Computed values

DFT-PBE gives ordered PbHf0.5Ti0.5O3 [R3m] an average volume per atom of 13.6 Å³/atom.
DFT-PBEsol gives Ni4La3Si4 [Immm] (under biaxial strain of -0.5% in the (001) plane) a DOS within ~0.4 eV of E_F of 0.795 states/eV per atom, an E(ε) − E(0) of 0.508 meV/atom and a mean in-plane normal stress in the tension-positive convention of -0.743 GPa.
r2SCAN+D3(BJ) predicts that SnHfTe3S [Pm] (applied [010]–[100] shear of +3%) (remark: doubtful) has a DOS within ~0.2 eV of E_F of 0.191 states/eV per atom.
DFT-PBE gives MoCrC [P3m1] (in the unit cell of HfMoC) a Drude plasma frequency for light polarized along c of 3.031 eV, a direction-averaged ρλ of 11.54 10⁻¹⁶ Ω m², a ρ_0λ within the basal plane of 10.21 10⁻¹⁶ Ω m² and a bulk resistivity × MFP, c direction of 15.58 10⁻¹⁶ Ω m².
PBE+U gives In3AuEu2 [Cmcm] a highest spin magnetic moment among all atomic sites of 6.750 μB.
PET-MAD-S 1.6 (machine-learned potential) predicts that Bi2InTl [P4/mmm] has an enthalpy of formation of 0.06 eV atom⁻¹.
MACE-MPA-0 (machine-learned potential) gives Y3AlSi6N8O6 [Cm] a lowest zone-centre optic mode frequency (negative when imaginary) of -120.4 1/cm.
vdW-DF-C09 predicts that Hg2O [Pn-3m] (remark: doubtful) has a DOS within ~0.2 eV of E_F of 0.307 states/eV per atom.
DFT-PBE predicts that ordered Mg0.4Zn0.6S0.8Se0.2 [R3m] (+1.5% strain applied along the [11-20] axis) has a unit-cell edge length a of 3.952 Å, a cell parameter along the c axis of 48.55 Å, a mass density of 3.393 g cm⁻³, a mean nearest-neighbour distance of 2.401 Å, a shortest S nearest-neighbour distance of 2.357 Å and a longest S bond length in the first coordination shell of 2.470 Å.
GFN1-xTB (tight binding) predicts that LiBi8InTe14 [P2/m] (remark: without LO-TO splitting) has a maximum zone-center phonon frequency (no LO-TO splitting) of 350 1/cm.
PET-OMat-S (machine-learned potential) predicts that Mo4AlC3 [P63/mmc] has a bulk modulus B_0 of 213 GPa.
DFT-PBEsol predicts that Ba3ZrTi2O9 [Cmm2] (at 5 GPa) (remark: doubtful) has a direction-averaged hole mass m_h (harmonic mean) of 1.139 m0.
DFT-PBEsol predicts that NbNaO2S [P4/mmm] (at 20 GPa) has a calculated bandgap energy of 0.81 eV.
DFT-PBEsol gives HgCu4Zr4Ge [Cmmm] (under biaxial strain of +1% in the (010) plane) a unit-cell edge length a of 4.186 Å, a unit cell dimension b of 12.99 Å, a cell parameter along the c axis of 6.215 Å, a mass density of 8.769 g cm⁻³, a mean nearest-neighbour distance of 2.606 Å and a shortest Zr nearest-neighbour distance of 2.753 Å.
DFT-PBEsol gives LaYO3 [C2/m] (-3% biaxial strain in the (001) plane, other dimensions held) a calculated bandgap energy of 3.89 eV.
CHGNet 0.3.0 (machine-learned potential) gives Pb2SnSeTe2 [Imm2] (-0.8% biaxial strain in the (010) plane) an average volume per atom of 32.6 Å³/atom.
MS2 gives V3WO8 [C2/m] (remark: doubtful: it includes the strain energy of another functional's geometry) an enthalpy of formation of -2.48 eV atom⁻¹.
DFT-PBEsol predicts that KLaZrTiO6 [P2/m] has an average volume per atom of 12.9 Å³/atom.
PW91 gives CdS [P6_3mc] a direction-averaged hole mass m_h (harmonic mean) of 0.314 m0. As measured, CdS (wurtzite, zincblende) has a hole mass of 0.8 m_e (300 K).
DFT-PBEsol gives MoTi3Si3Ge [Pm] (-2% strain applied along the [100] axis) (remark: doubtful: it relaxed to a cell whose proportions differ from the given one's by over 8%) a DOS within ~0.2 eV of E_F of 0.586 states/eV per atom, an E(ε) − E(0) of 3.132 meV/atom and a uniaxial stress σ (positive in tension) of -3.290 GPa.
r2SCAN+D3(BJ) predicts that NbLiNCl [P-6m2] has an average volume per atom of 13.0 Å³/atom.
PBE+U gives Sc3SiVO9 [P6_3] an enthalpy of formation of -3.31 eV atom⁻¹.
rigid-ion Morse (force field) predicts that Ni3MgO4 [R-3m] has a Hill shear modulus of 111.8 GPa, an aggregate Young's modulus Y (VRH) of 279.5 GPa, a ν_VRH of 0.250, a speed of sound (longitudinal, polycrystalline) of 7.530 km s⁻¹, a polycrystalline transverse sound velocity of 4.347 km s⁻¹ and a θ_D from elastic constants of 683.9 K.
LAK predicts that Al2BiLaO6 [R32] (at 7.5 GPa) has a calculated bandgap energy of 3.67 eV.
LAK predicts that VMo2N3 [P-3m1] (at 1.5 GPa) has a DOS within ~0.2 eV of E_F of 0.634 states/eV per atom.
DFT-PBEsol gives AlAg [Pmmn] ((010) in-plane biaxial strain of +2.4%, no out-of-plane cell relaxation) (remark: doubtful: it includes the strain energy of another functional's geometry) an E(ε) − E(0) of 32.66 meV/atom.
DFT-HSE06 gives Ba2AsVO6 [P4/mmm] (in the unit cell of Ba2SbVO6) a net spin moment of 0.03 μ_B/atom.
DFT-PBE gives tetrataenite (FeNi) (under biaxial strain of -1% in the (001) plane) a net spin moment of 1.66 μ_B/atom. When unstrained Fe0.5Ni0.5 (alloy, Fm-3m) is measured, the saturation moment per atom is 1.69 μB (experimental value quoted from Swartzendruber et al.).
PET-OMAD-S+D3(BJ) (machine-learned potential) gives SnPbCs2I6 [Pmc2_1] a Hill shear modulus of 7.73 GPa, an aggregate Young's modulus Y (VRH) of 20.17 GPa, a ν_VRH of 0.305, a speed of sound (longitudinal, polycrystalline) of 2.205 km s⁻¹, a polycrystalline transverse sound velocity of 1.168 km s⁻¹ and a θ_D from elastic constants of 114.0 K.
DFT (LDA) predicts that TiWC2 [R-3m] has an average volume per atom of 9.9 Å³/atom.
DFT (LDA) predicts that ordered SnGe0.5Si1.5N4 [Pm] ((010) in-plane biaxial strain of -3%, no out-of-plane cell relaxation) (remark: doubtful) has a direction-averaged hole mass m_h (harmonic mean) of 2.599 m0.
rVV10 predicts that Bi5AsSe3Te3 [P3m1] has a calculated bandgap energy of 0.22 eV.